DFT results

compound; symmetry; method; result; experiment
LaTiOsO6; P2/m; DFT (r2SCAN); net magnetic moment 0.0 μB/atom; -
FeNbF6; P-1; DFT (r2SCAN); volume 14 Å³/atom; volume 14.43 Å³/atom (diffraction)